First-principles data

CoN (F-43m)
functional: MS-PBEl
V/N: 9.5 Å^3/atom

rhombohedral Mg2Sc2Pt3 (R-3m, #166), (0001)-plane biaxial strain: +3%, cell clamped out of plane
functional: r2SCAN meta-GGA
remark: doubtful
strain energy: 25.54 meV atom⁻¹

tetragonal Na2La2BiCl5 (I4/mmm, #139)
functional: PBEsol+D3(BJ)
V/N: 32.2 Å^3/atom

LaSiTe3 (P-31m)
functional: HSE06+D3
computed smallest valence-to-conduction band gap at the same k-point: 1.709 eV

monoclinic Cu4ZrSnS6 (Cm, #8)
functional: DFT (PBEsol)
remark: doubtful: the gap is so narrow that the bands may be crossed or inverted
computed band gap: 0.06 eV

W2N (P-31m)
functional: DFT (PBEsol)
V/N: 12.1 Å^3/atom

rhombohedral NbS2 (R3m, #160)
functional: PET-OMAD-S (machine-learned potential)
remark: doubtful: it includes the strain energy of another functional's geometry
formation energy from the elements: -1.11 eV per atom
experiment: NbS2 (phase not stated): formation enthalpy -356 kJ/mol (298.15 K)

orthorhombic Fe5Ni4Si3 (Imm2, #44)
functional: r2SCAN meta-GGA
net magnetization: 1.18 μB per atom

trigonal PdPtNiTe6 (P312, #149)
functional: HSE06 hybrid DFT
density of states within about 0.2 eV of the Fermi energy: 0.302 states/eV per atom

ilmenite-type ZnSiO3, ε_[0001] = +1.2%, uniaxial
functional: DFT (PBEsol)
V/N: 9.1 Å^3/atom
experiment: unstrained ZnSiO3 (C2/c): volume 11.05 Å³/atom (diffraction)

LiVSe2 (P-3m1), at 4 GPa
functional: PET-OMat-S (machine-learned potential)
VRH shear modulus G: 21.45 GPa
E_Hill: 57.80 GPa
elastic tensor component C11: 86.28 GPa
elastic tensor component C12: 67.71 GPa
elastic tensor component C13: 41.33 GPa
elastic tensor component C33: 95.40 GPa

TaMo2C2 (R-3m)
functional: r2SCAN meta-GGA
calculated density: 11.03 g/cm3
avg. NN distance rNN: 2.138 Å
lattice parameter a: 3.055 Å
lattice parameter c: 22.18 Å
mean bond length between the Ta site and its 6 nearest neighbours: 2.210 Å